Computed values

rock-salt cuprous iodide by LDA => Fermi-surface average of vF 4.116 10⁵ m/s, total energy with respect to the P-3m1 structure 171.1 meV atom⁻¹
beta-Ge3N4 (space group P63/m), +2.4% biaxial strain in the (0001) plane by GGA-PBE => mean atomic volume 13.4 Å^3/atom
cubic LaTl3 (space group Pm-3m), in the LaIn3 lattice by GGA-PBEsol => K0 71 GPa
MnCoB2 (space group P21/m) by MACE-MPA-0 (machine-learned potential) => mean atomic volume 7.8 Å^3/atom
hexagonal LiPbSi (space group P63/mmc) by GGA-PBEsol => formation energy per atom 0.09 eV atom⁻¹
inverse perovskite barium lithium hydride by GW (G0W0@PBEsol) => calculated minimum direct energy gap 4.225 eV
orthorhombic MoS4Sn (space group Cmmm), at p = 2 GPa by SevenNet-0 (machine-learned potential) => mean atomic volume 21.5 Å^3/atom
monoclinic InSn (space group C2/m), in the AgIn lattice by GGA-PBEsol (remark: without LO-TO splitting) => maximum zone-center phonon frequency (no LO-TO splitting) 221 1/cm
orthorhombic Co4Fe2MnNi5 (space group Pmmm), at p = 8 GPa by GGA-PBE => electronic density of states near the Fermi level (within about 0.4 eV) 1.010 states/eV per atom, near-EF spin polarization -7.81 %, largest atomic spin magnetic moment 2.677 μB
tetragonal CNa2SeZn2 (space group P4mm), uniaxial ε_[001] = +2.4%, ε⊥ = 0 by vdW-DF-cx => calculated minimum direct energy gap 0.725 eV
orthorhombic CoCuNiPt (space group Pmmm), biaxially strained by +1.5% in the (100) plane, cell otherwise fixed by GGA-PBEsol => net magnetization 0.70 μB per atom
hexagonal Ru3Si2Y (space group P6/mmm), +1.5% (10-10) biaxial strain by GGA-PBEsol => mean atomic volume 16.0 Å^3/atom
monoclinic GeN2OSi (space group Cm), +2% (001) biaxial strain by HSE06@PBE => calculated minimum direct energy gap 4.890 eV
anatase-type ZrO2 (space group I41/amd) by GGA-PBEsol => min. optical phonon freq. at Γ (imag. as negative) 123.1 1/cm, one-third of the trace of the high-frequency dielectric tensor 4.476, mean long-wavelength refractive index 2.116, birefringence (ne − no) -0.048 [measured: ZrO2 (phase not stated): electronic permittivity 4.8 (refractive index squared), refractive index 2.19, size of the birefringence 0.07]
Cu2AgF3 (space group P-3m1) by GGA-PBEsol => largest atomic spin magnetic moment 0.153 μB
zirconium(IV) telluride (ZrTe2), two-dimensional (2D) nanosheet by MACE-MPA-0 (machine-learned potential) => in-plane ⟨Y2D⟩ 45.11 N/m
monoclinic Pb3SSeTe (space group Cm) by revTPSS (remark: doubtful) => CBM effective mass 0.23 m_e
cubic Au2Pb (space group Fd-3m) by LDA => mean atomic volume 20.6 Å^3/atom [measured: volume 20.75 Å³/atom (diffraction)]
Zr3PtS8 (space group R-3m), -1% biaxial strain in the (11-20) plane by GGA-PBE (remark: doubtful) => CBM effective mass 0.45 m_e
orthorhombic In3Mg (space group Cmmm) by PBE+D3(BJ) (remark: doubtful: it includes the strain energy of another functional's geometry) => formation energy per atom -0.05 eV atom⁻¹
Co4GeSi3 (space group P21) by PET-OMat-S (machine-learned potential) (remark: without LO-TO splitting) => maximum zone-center phonon frequency (no LO-TO splitting) 429 1/cm
Al2PAs (space group P-4m2) by GGA-PBE => polycrystalline shear wave velocity 3.858 km/s, elastic Debye temperature θD 453.6 K
rhombohedral Cu3InO2 (space group R-3m) by GGA-PBE => lattice constant a 5.937 Å, c lattice constant 9.816 Å, density ρ 5.609 g/cm³, average nearest-neighbor distance 1.974 Å
orthorhombic C2N2Nb3Ta (space group Pmm2), +1.5% (001) biaxial strain by WC => electronic density of states near the Fermi level (within about 0.2 eV) 0.570 states/eV per atom
PdAg2ZnAl4 (space group Amm2), +1.6% biaxial strain in the (010) plane by GGA-PBEsol (remark: doubtful) => strain-induced change in total energy 4.026 meV atom⁻¹
tetragonal AlTa (space group P4/mmm), +1% strain applied along the [001] axis by GGA-PBEsol => min. optical phonon freq. at Γ (imag. as negative) 212.7 1/cm
monoclinic AlAs4Ga3 (space group Pm) by GW (G0W0@PBEsol) => calculated Eg 1.04 eV [measured: Ga0.75Al0.25As (alloy, F-43m): band gap 1.81 eV (film, 300 K, direct, reflectivity)]
zinc-blende hafnium monocarbide (space group F-43m), +3% strain applied along the [001] axis by GGA-PBE => strain-induced change in total energy 2.351 meV atom⁻¹, uniaxial stress (tension positive) 1.930 GPa
tetragonal manganese(IV) oxide (MnO2) (space group P42nm), uniaxial ε_[110] = +1%, ε⊥ = 0 by GGA-PBE (remark: doubtful) => hole eff. mass (directional harmonic avg.) 2.143 m_e
rhombohedral CdGe2HgSr4 (space group R-3m), at p = 4 GPa by HSE => calculated Eg 0.00 eV
4H-tin(IV) sulfide (space group P63mc), +1.6% (0001) biaxial strain by PBE+D3(BJ) => εs 15.8 [measured: unstrained SnS2 (P-3m1): static permittivity 6.2 (along c)]
alpha-trisilicon tetranitride, -0.5% strain applied along the [11-20] axis by GFN1-xTB (tight binding) => strain-induced change in total energy 0.217 meV atom⁻¹, uniaxial stress (tension positive) -1.188 GPa